Calculated properties

We ran DFT-PBE on Er3Ni3Sb4 (I-43d) and found that its ΔEf is -0.79 eV per atom.

When CsCl-type CsBr (Pm-3m) is calculated with DFT-PBE, the ΔEf is -1.85 eV per atom. When it is measured, the formation enthalpy is -394.6 kJ/mol, or -2.045 eV/atom (298 K).

We ran DFT-r2SCAN on γ-TiCu (remark: doubtful: it includes the strain energy of another functional's geometry) and found that its ΔEf is -0.14 eV per atom. Experimentally, TiCu (P4/nmm) has a formation enthalpy of -19.2 kJ/mol (powder, high-temperature calorimetry).

We ran r2SCAN+rVV10 on Pb4SSe3 (P4/mmm) and found that its ΔEf is -0.68 eV per atom.

We ran PET-MAD-S 1.6 (machine-learned potential) on monoclinic TaNb₅P₆ (Cm) and found that its ΔEf is -1.09 eV per atom.

We ran DFT-r2SCAN on cubic Cs₄SeS₄ (P4̄3m) (remark: doubtful: it includes the strain energy of another functional's geometry) and found that its ΔEf is -0.85 eV per atom.

We ran r2SCAN+rVV10 on Ta2W2GeSi7 (Imm2) (remark: doubtful: it includes the strain energy of another functional's geometry) and found that its ΔEf is -0.31 eV per atom.

We ran DFT-PBE on Be2TeS (P-4m2) and found that its ΔEf is -0.60 eV per atom.

When monoclinic PdIr₃GeSi₃ (Pm) is calculated with DFT-PBE (remark: doubtful: it includes the strain energy of another functional's geometry), the ΔEf is -0.58 eV per atom.

When orthorhombic NaLa₄MnO₈ (Cmmm) is calculated with PBE+U, the ΔEf is -3.23 eV per atom.

We ran MACE-MPA-0 (machine-learned potential) on tetragonal NaLaGe₂O₆ (I4̄2m) and found that its ΔEf is -2.25 eV per atom.

When monoclinic MgH₂TeO₅ (C2/c) is calculated with DFT-PBEsol, the ΔEf is -1.38 eV per atom.